compound; symmetry; system; functional; result; expt.
titanium diantimonide; I4/mcm; Cd substitutional on Sb, site fraction 1/16; r²SCAN; "unit-cell parameter a 6.735 Å; unit-cell edge length c 5.745 Å; average nearest-neighbor distance at the 5-coordinate dopant site 3.015 Å; change in cell volume per atom 0.058 %"; -
Zn6S5Se; P3m1; P substitutional on S (site 5 of 5), site fraction 1/20; r²SCAN; "unit-cell parameter a 3.831 Å; unit-cell edge length c 18.98 Å; average nearest-neighbor distance at the 4-coordinate dopant site 2.318 Å; change in cell volume per atom 0.044 %"; -
Zr2Nb3CN4; Immm; -; PBE; "unit-cell parameter a 3.191 Å; b lattice parameter 4.481 Å; unit-cell edge length c 16.03 Å; ρ_calc 7.668 g cm⁻³; avg. NN distance r_NN 2.226 Å; mean interatomic distance between zirconium and its 6 nearest neighbouring atoms 2.260 Å"; -
ordered Mg0.2Zn0.8O; I4/mmm; Sn substitutional on Zn (site 2 of 2), site fraction 1/20; r²SCAN; "unit-cell parameter a 3.035 Å; unit-cell edge length c 21.56 Å; average nearest-neighbor distance at the 6-coordinate dopant site 2.314 Å; change in cell volume per atom 2.961 %"; -
ordered GaTe0.5Se0.5; P6_3mc; -; PBE+D3(BJ); "unit-cell parameter a 3.935 Å; unit-cell edge length c 16.28 Å"; -
WMo2Ge6; C222; -; PBE; "unit-cell parameter a 4.850 Å; b lattice parameter 8.381 Å; unit-cell edge length c 6.812 Å"; -
In3Ga3P2As4; P2; N substituting for P, 1 in 4; PBE; "unit-cell parameter a 5.800 Å; b lattice parameter 5.856 Å; unit-cell edge length c 9.131 Å; average nearest-neighbor distance at the 4-coordinate dopant site 2.185 Å; change in cell volume per atom -4.148 %"; -
NbCl4; C2/m; -; PBE+D3(BJ); "unit-cell parameter a 11.74 Å; b lattice parameter 6.796 Å; unit-cell edge length c 8.191 Å"; b = 6.838 Å (powder X-ray diffraction, on the paper's own axes)